Simulation summary

## HfTiNbN3 (I4mm, No. 107)
PET-OMat-S (machine-learned potential) results
average volume per atom: 10.9 Å³ per atom

## VOBr (Pmmn)
PBE+D3(BJ) results
lattice parameter along the a axis: 3.410 Å
lattice constant b: 3.763 Å
c-axis length: 8.277 Å
density: 4.591 g/cm³
nearest-neighbor distance averaged over all atoms: 2.132 Å
mean layer spacing: 8.277 Å
expt.: a = 3.38, b = 3.775, c = 8.425 Å (diffraction, on the paper's own axes), density 4.53 g/cm³ (X-ray density)

## ScAlO3 (R-3, No. 148), (11-20)-oriented surface, 10.2 Å thick layer
PBE results
specific surface energy: 1.40 J m-2

## Au2InSnBi2 (R3m, No. 160), arsenic atom occupying a bismuth lattice site (As_Bi) (site 1 of 2), dopant: As, 25%
revPBE results
DOS within ~0.4 eV of EF: 0.422 states/eV per atom